Calculated properties

orthorhombic LaRh2As (Pnma) was studied in r2SCAN+rVV10, where its heat of formation equals -0.9 eV atom⁻¹.
Measurements on RuSb2 (Pnnm) find a formation enthalpy of -50.39 kJ/mol (powder, high-temperature direct synthesis calorimetry). marcasite-type ruthenium diantimonide was studied in r2SCAN meta-GGA, where its heat of formation equals -0.3 eV atom⁻¹.
Within band alignment (HSE06, as a correction to r2SCAN), a (001) slab of monoclinic Ca2ErTaO6 (P21/c) (remark: from the mean of two faces 1.2 eV apart; about 1.0 eV more on a face of like energy) is found to have a limiting energy barrier from GaAs at the lowest-energy facet with the HSE06 hybrid functional of 1.11 eV.
A (100) slab of monoclinic protactinium(V) oxybromide (C2/m) was studied in r2SCAN+rVV10, where its surface energy σ equals 0.1 J/m².
Cu2CdGeSe3S (Cm) was studied in HSE06 hybrid DFT, where its calculated electronic band gap equals 1.1 eV.
Pd5Ge2 (C2/c) was studied in r2SCAN meta-GGA, where its calculated density equals 10.46 g/cm^3, its decomposition energy ΔEd (compound minus competing phases) equals 49 meV per atom, its atomisation energy per atom equals 4.47 eV atom⁻¹ and its N(EF) equals 0.30 per eV per atom.
Within r2SCAN meta-GGA, a (111) slab of orthorhombic nickel monoboride (Cmcm) (slab: large) is found to have an Ead of H using r²SCAN of -0.40 eV, an energy of adsorption of CH3 (r²SCAN meta-GGA) of 0.06 eV and a r²SCAN adsorption energy difference ΔE_H − ΔE_CH3 of -0.46 eV.
As measured, V2O5 (Pmmn) has a volume of 12.65 Å³/atom (diffraction). Within HSE06 hybrid DFT, tetragonal divanadium pentoxide (P4/n) is found to have a volume per atom of 14 Å³/atom.
Within r2SCAN meta-GGA, Ti6Co8Be15 (Fm-3m) is found to have a calculated electronic band gap of 0.0 eV.
hexagonal Zr2Al3C3Bi2 (P63/mmc) was studied in r2SCAN+rVV10, where its calculated density equals 7.12 g/cm^3, its decomposition energy ΔEd (compound minus competing phases) equals 114 meV per atom, its atomisation energy per atom equals 5.54 eV atom⁻¹ and its N(EF) equals 0.23 per eV per atom.
zinc orthosilicate phase III was studied in HSE06 with spin-orbit coupling where it matters, at 300 K, where its electron density-of-states effective mass (HSE06) equals 0.39 m_0.
B2 HfCo (Pm-3m) was studied in OFR2 (remark: the magnetic order is undecided), where its net spin moment equals 0.5 μ_B/atom.
rhombohedral ScGe6Te2 (R-3m) was studied in r2SCAN meta-GGA, where its heat of formation equals -0.4 eV atom⁻¹.
Within r2SCAN+rVV10, tetragonal KSr2TiTa3Ru8Sn4 (P4/mmm) is found to have a B0 of 54 GPa.
Within HSE06 hybrid DFT, monoclinic Ni2Zn14Si17P31 (P2) is found to have a calculated electronic band gap of 0.5 eV.
BaCuGeO (I4/mmm) was studied in r2SCAN+rVV10, where its surface energy γ of the lowest-energy face in its most stable termination equals 0.67 J/m².
tetragonal beta-bismuth sesquioxide (ion: Cu, by: interstitial, directions: 1) was studied in a search for hops corrected in HSE06 (with a learned potential, which alone relaxed some or all structures), where its Em (Cu_i, lowest-barrier path, HSE06) equals 0.47 eV.
Within r2SCAN meta-GGA, monoclinic TaRu (P2/m) is found to have a B0 of 266 GPa.
Within r2SCAN+rVV10, averaged at 300 K, tetragonal lithium tellurate (P4122) is found to have an average hole effective mass of 8.33 m_0.
Within r2SCAN meta-GGA, a (11-2) slab of monoclinic Gd2Th2UO10 (C2/m) is found to have a VBM depth below vacuum of 6.4 eV.
Within r2SCAN+U, a (21-31) slab of rhombohedral sodium chromate(VI) (R-3) (spin polarization neglected) is found to have a surface energy σ of 0.3 J/m².
Experimentally, Al2Si2O7 (phase not stated) has a formation enthalpy of -767.5 kcal/mol, or -3.026 eV/atom (298 K). Within r2SCAN meta-GGA, triclinic Al2Si2O7 (P-1) is found to have a heat of formation of -3.0 eV atom⁻¹.
monoclinic AgSb2Te3Cl (P21/m) was studied in r2SCAN+rVV10, where its heat of formation equals -0.3 eV atom⁻¹.
orthorhombic ScAlSe3 (Pnma) was studied in r2SCAN+rVV10, where its volume per atom equals 26 Å³/atom.
monoclinic ScHf7TiN11 (Cm) was studied in DFT (PBEsol), where its shear modulus equals 124 GPa and its Young's modulus equals 318 GPa.
Within r2SCAN meta-GGA, tetragonal MgGaAl2 (P4/mmm) is found to have a volume per atom of 17 Å³/atom.
orthorhombic ZnRe2N4 (Pbcm) was studied in r2SCAN meta-GGA, where its shear modulus equals 95 GPa and its Young's modulus equals 249 GPa.
AgBi5Nb4O18 (Pmc21) was studied in HSE06 hybrid DFT, where its calculated min. direct gap equals 2.79 eV, its calculated fundamental gap including spin–orbit effects equals 2.76 eV, its calculated density equals 7.72 g/cm^3 and its decomposition energy ΔEd (compound minus competing phases) equals 23 meV per atom.
Measurements on Ca3WO6 (P21/c) find a band gap of 3.6 eV (powder, diffuse reflectance). Ca3WO6 (P21/c) was studied in r2SCAN meta-GGA, where its calculated electronic band gap equals 3.6 eV.
SrLa2GaHf5Se3S10 (C2/m) was studied in r2SCAN meta-GGA, where its calculated density equals 5.98 g/cm^3, its decomposition energy ΔEd (compound minus competing phases) equals 37 meV per atom, its atomisation energy per atom equals 5.58 eV atom⁻¹ and its N(EF) equals 0.27 per eV per atom.
The H_i defect in cubic MgSc2O4 (Fd-3m) was studied in r2SCAN, against HSE06's band edges, where its donor level below the CBM equals 1.31 eV, its acceptor ionisation energy (EA − EV) equals 4.42 eV, its distance of the deepest charge transition level from the closer band edge equals 1.31 eV and its formation energy of H_i⁺ at the VBM relative to H2 gas equals -1.74 eV.
orthorhombic Zr6Ge5 (Ibam) was studied in r2SCAN meta-GGA, where its B0 equals 126 GPa.